Task: estimate the optB86b-vdW result for Au8Zn2Al (space group C2/m) (-3% isotropic strain within the (100) plane).
Answer: N(E) within ~0.4 eV of EF 0.274 states/eV per atom

Task: estimate the optPBE-vdW result for NbSeTe (space group P1).
Answer: N(E) within ~0.4 eV of EF 0.601 states/eV per atom

Task: estimate the DFT-LDA result for FeCo2Al3 (space group I4/mmm) (remark: doubtful: the average over energy may be far from the value at the Fermi level itself, and can even change the other way).
Answer: N(E) within ~0.4 eV of EF 0.686 states/eV per atom

Task: estimate the r²SCAN-L result for Fe4Co8In3Ga (space group Pm-3m).
Answer: N(E) within ~0.4 eV of EF 0.465 states/eV per atom, spin polarization near EF -8.55 % and largest atomic spin magnetic moment 2.899 Bohr magnetons

Task: estimate the r²SCAN result for UCu2Si2 (space group I4/mmm).
Answer: N(E) within ~0.4 eV of EF 0.566 states/eV per atom and largest atomic spin magnetic moment 2.340 Bohr magnetons
Experimentally, it has an ordered moment of 2 μB (for U, neutron powder diffraction).

Task: estimate the GGA-PBEsol result for Ti3W3Al2C4 (space group P3m1) (-0.8% uniaxial strain along [0001]).
Answer: N(E) within ~0.4 eV of EF 0.376 states/eV per atom, strain-induced change in total energy 0.778 meV/atom and uniaxial normal stress (compression negative) -2.510 GPa

Q: What does GGA-PBEsol give for La3ScSb5 (space group P63/mcm) (remark: doubtful: the k-mesh, or the interpolation on it, may be too coarse)?
A: The N(E) within ~0.4 eV of EF is 0.386 states/eV per atom.

Task: estimate the r²SCAN result for Pb5Se5Te (space group C2/m).
Answer: N(E) within ~0.4 eV of EF 0.567 states/eV per atom

Task: estimate the HSEsol result for Nb3ZrSi2Sn2 (space group P-6m2) (remark: doubtful).
Answer: N(E) within ~0.4 eV of EF 0.407 states/eV per atom

Q: What does r²SCAN give for BaNb5O8 (space group P4/m)?
A: The N(E) within ~0.4 eV of EF is 0.165 states/eV per atom.

Q: What does r²SCAN give for Ni3PdAu4Bi8 (space group P-3m1)?
A: The N(E) within ~0.4 eV of EF is 0.456 states/eV per atom.

Q: What does HSE give for Ti2TaMoC3 (space group P1)?
A: The N(E) within ~0.4 eV of EF is 0.294 states/eV per atom.

Task: estimate the r²SCAN result for Zr2MnRh (space group Cmmm).
Answer: N(E) within ~0.4 eV of EF 0.443 states/eV per atom and configurational energy relative to the ordered P4/mmm structure containing 33% unlike pairs 24.84 meV/atom

Task: estimate the MN15-L result for PtNiAl2 (space group Pm-3m).
Answer: N(E) within ~0.4 eV of EF 0.373 states/eV per atom

Task: estimate the DFT-LDA result for Pd2Si3Ge (space group Pn-3m).
Answer: N(E) within ~0.4 eV of EF 0.323 states/eV per atom

Q: What does rev-vdW-DF2 give for Mg3Y2CuAu (space group P1)?
A: The N(E) within ~0.4 eV of EF is 0.597 states/eV per atom.

Q: What does GGA-PBEsol give for Ir8Ni3 (space group C2/m) (at 2.5 GPa)?
A: The N(E) within ~0.4 eV of EF is 1.165 states/eV per atom.

Task: estimate the rev-vdW-DF2 result for AlB5N3As3 (space group Amm2).
Answer: N(E) within ~0.4 eV of EF 0.220 states/eV per atom

Task: estimate the HSEsol result for Lu6AsS4 (space group Cmcm).
Answer: N(E) within ~0.4 eV of EF 0.397 states/eV per atom

Q: What does r²SCAN+SOC give for BaCaCuZn4Ge3 (space group P-4m2) (+3% isotropic strain within the (001) plane)?
A: The N(E) within ~0.4 eV of EF is 0.324 states/eV per atom.

Q: What does GFN1-xTB (tight binding) give for TaW3SSe7 (space group P3m1) (-1% [11-20] uniaxial strain)?
A: The N(E) within ~0.4 eV of EF is 0.328 states/eV per atom, the strain-induced change in total energy is 0.754 meV/atom and the uniaxial normal stress (compression negative) is -1.413 GPa.

Task: estimate the optB88-vdW result for TaMo3S7Se (space group Cm).
Answer: N(E) within ~0.4 eV of EF 0.280 states/eV per atom

Q: What does GGA-PBEsol give for LaMn2GeSi (space group I4mm) (spins ferromagnetic)?
A: The N(E) within ~0.4 eV of EF is 0.703 states/eV per atom, the spin polarization near EF is -21.15 % and the largest atomic spin magnetic moment is 1.900 Bohr magnetons.

Task: estimate the r²SCAN result for Pt2CoRu5Al8 (space group I4/mmm) (-2% isotropic strain within the (100) plane).
Answer: N(E) within ~0.4 eV of EF 0.443 states/eV per atom, strain-induced change in total energy 15.66 meV/atom and mean in-plane normal stress in the tension-positive convention -9.734 GPa

Q: What does optPBE-vdW give for HfZr2Zn3 (space group I4/mmm) (I4/mmm ordered phase, 56% dissimilar pairs)?
A: The N(E) within ~0.4 eV of EF is 0.502 states/eV per atom.

Q: What does r²SCAN give for TaNbW2Co8 (space group P3m1) (-4.5% uniaxial strain along [1-100])?
A: The N(E) within ~0.4 eV of EF is 1.335 states/eV per atom, the strain-induced change in total energy is 32.49 meV/atom and the uniaxial normal stress (compression negative) is -18.88 GPa.

Q: What does optPBE-vdW give for Hf3NbO8 (space group Cmmm) (+4.5% [010] uniaxial strain)?
A: The N(E) within ~0.4 eV of EF is 0.399 states/eV per atom.

Q: What does DFT-LDA give for MnSb (space group Cmcm)?
A: The N(E) within ~0.4 eV of EF is 1.062 states/eV per atom, the spin polarization near EF is -43.90 % and the largest atomic spin magnetic moment is 2.544 Bohr magnetons.
In the lab, MnSb (NiAs type, P63/mmc) shows an ordered moment of 3.3 μB (powder, for Mn, 293 K, magnetic form factor extrapolated to zero scattering vector, neutron diffraction).

Q: What does r²SCAN-L give for Hf2TaSnS8 (space group P3m1)?
A: The N(E) within ~0.4 eV of EF is 0.218 states/eV per atom.

Q: What does r²SCAN give for Nb11Mo (space group Immm)?
A: The N(E) within ~0.4 eV of EF is 1.286 states/eV per atom.

Task: estimate the DFT-LDA result for Au9InSn2 (space group P-6m2) (+1.5% isotropic strain within the (0001) plane).
Answer: N(E) within ~0.4 eV of EF 0.347 states/eV per atom

Q: What does TASK give for Sc8ZrC6 (space group R-3) (at 1.5 GPa)?
A: The N(E) within ~0.4 eV of EF is 0.340 states/eV per atom.